Simulation summary

Q: What does GFN1-xTB (tight binding) give for titanium nitride?
A: The volume per atom is 9 Å3/atom.
In the lab, TiN (Fm-3m) shows a volume of 9.51 Å³/atom (diffraction).

Q: What does r2SCAN+D3(BJ) give for monoclinic tellurium dioxide [No. 15]?
A: The lowest q = 0 optical phonon frequency ν_opt (minus sign if imaginary) is 117.0 cm-1.

Q: What does PET-OMat-S (machine-learned potential) give for kotulskite (palladium monotelluride)?
A: The volume per atom is 22 Å3/atom.
Experiment gives it a volume of 21.17 Å³/atom (diffraction).

Q: What does optB88-vdW give for FePt2Zn [P4/mmm]?
A: The volume per atom is 14 Å3/atom.